Simulation summary

| Crystal | Symmetry | Case | expt. | Theory | Remark | Result |
|---|---|---|---|---|---|---|
| AsSSbTe2 | No. 160 | 4 GPa | - | GW (G0W0@PBE) | doubtful: the step to a band edge, which was taken from another method's bands, may not hold here | calculated smallest direct gap 0.189 eV |
| O3PbZr | No. 38 | - | volume 14.36 Å³/atom (diffraction) | MACE-MPA-0 (machine-learned potential) | - | volume 15.3 Å³ per atom |
| GaInS3 | No. 161 | +3% shear deformation between [11-20] and [1-100] | - | SevenNet-0 (machine-learned potential) | - | energy relative to the unstrained cell -0.618 meV/atom; shear stress -0.087 GPa |
| AgAuPd6Sn4 | No. 12 | +2% (001) biaxial strain | - | PET-OMAD-S (machine-learned potential) | - | volume 17.0 Å³ per atom |
| Al2As3Sc | No. 187 | - | - | DFT-PBEsol | - | density 4.784 g/cm³; mean distance to the nearest neighbour 2.626 Å; lattice constant a 3.742 Å; lattice constant c 9.265 Å; mean distance from the As site to its 6 nearest neighbours 2.658 Å |
| Sc2TaNbO8 | I-4 | -3% biaxial strain in the (001) plane, other dimensions held | - | DFT (r2SCAN) | - | calculated smallest direct gap 4.381 eV |
| Li3Mn2GaO6 | C2/m | - | - | DFT (r2SCAN) | - | largest spin moment on one atom 3.690 μB |
| zinc-blende CdTe | F-43m | - | band gap 1.5 eV (sphalerite, at Γ) | HSE06@PBE | - | calculated smallest direct gap 1.255 eV |